Crystal, Symmetry, Case, Functional, Remark, Result, expt.
Al4P2AsSb, "Pmm2, #25", "ε_[010] = +1%, uniaxial", r²SCAN, -, strain energy 0.812 meV per atom; uniaxial stress σ (positive in tension) 1.149 GPa, -
ZrNbCN, "P4/mmm, #123", (001) in-plane biaxial strain of +0.5%, GGA-PBEsol, -, strain along the (001) plane normal -0.148 %, -
lithium cobalt dioxide, "P4/mmm, #123", -, GGA-PBEsol, -, density of states N(E) averaged over approximately EF ± 0.2 eV 0.683 states/eV per atom; Fermi velocity averaged over the Fermi surface 3.126 10⁵ m/s; spin polarization around the Fermi energy -55.71 %; largest atomic spin magnetic moment 1.765 Bohr magnetons; energy relative to the R-3m phase 248.2 meV per atom, -
SiGe, "Pmma, #51", under an applied pressure of 6 GPa, SCAN, -, V/N 20.1 Å^3/atom, -
tetragonal rutile tin(IV) oxide, -, -, optB88-vdW, -, V/N 12.7 Å^3/atom, volume = 11.92 Å³/atom (diffraction)
CoPt2NiSi4, "Pm, #6", (001) in-plane biaxial strain of +1%, MACE-MPA-0 (machine-learned potential), -, strain energy 2.128 meV per atom; ⟨σ∥⟩ (tension positive) 2.479 GPa, -
Mo2S3Te, "P3m1, #156", "ε_[11-20] = +0.5%, uniaxial", rVV10, -, V/N 20.3 Å^3/atom, -
Pb2GeSSe2, "Immm, #71", -, GGA-PBEsol, -, theoretical Eg 0.00 eV, -
NbAsF, Cmmm, -, r²SCAN, doubtful: it includes the strain energy of another functional's geometry, formation enthalpy -1.23 eV/atom, -
In3P2As, "P3m1, #156", -, GGA-PBEsol, -, bulk modulus K 63 GPa, -
FeCoB2, Pmc21, +1.6% uniaxial strain along [001], GGA-PBE, -, longest Co bond length in the first coordination shell 2.147 Å; average transverse strain -0.493 %, -
Li2CdV2O7, "I4/mmm, #139", -, PBE+U, -, formation enthalpy -2.12 eV/atom, -
Sr2HfNbO6, "P4/mmm, #123", -, GGA-PBEsol, without LO-TO splitting, maximum zone-center phonon frequency (no LO-TO splitting) 746 1/cm, -
Cd4SSe2Te, "Pm, #6", -, PET-MAD-S 1.6 (machine-learned potential), -, bulk modulus K 47 GPa, -
ditantalum pentoxide, "Cmmm, #65", (001) in-plane biaxial strain of +1.6%, GGA-PBEsol, -, V/N 14.2 Å^3/atom, unstrained Ta2O5 (Pmmm): volume = 12.73 Å³/atom (diffraction)
Sc2Y3AlN6, "P2/m, #10", -, SevenNet-l3i5 (machine-learned potential), -, V/N 12.7 Å^3/atom, -
chromous oxide, "P4_2/mmc, #131", (001) in-plane biaxial strain of +1.6%, CHGNet 0.3.0 (machine-learned potential), -, V/N 13.0 Å^3/atom, -
FeCo, "R-3m, #166", -, LDA, doubtful: it includes the strain energy of another functional's geometry, formation enthalpy 0.16 eV/atom, -
V3NbC3Si, "Immm, #71", -, r²SCAN, -, theoretical density 5.827 g cm⁻³; mean nearest-neighbour (NN) spacing 2.099 Å; a 4.458 Å; b-axis length 4.562 Å; unit-cell parameter c 8.684 Å; average of the 6 shortest interatomic distances from the V site 2.225 Å, -
WMoTe4, "P-6m2, #187", -, rev-vdW-DF2, -, bulk modulus K 40 GPa, -
Mn3Pt3SbP2, "P-6, #174", -, MACE-MPA-0 (machine-learned potential), -, min. optical phonon freq. at Γ (imag. as negative) 39.09 1/cm, -
Ga2AlN3, P3m1, -1% biaxial strain in the (0001) plane, GLLB-SC, -, theoretical min. direct gap 3.914 eV, "Ga2AlN3 (alloy, P63mc): band gap = 4.09 eV (film, photoluminescence peak)"
GeSi9, "I-4, #82", -, r²SCAN, -, theoretical Eg 0.77 eV, -
ScInN2, "Fd-3m, #227", -, PW91, -, theoretical Eg 1.56 eV, -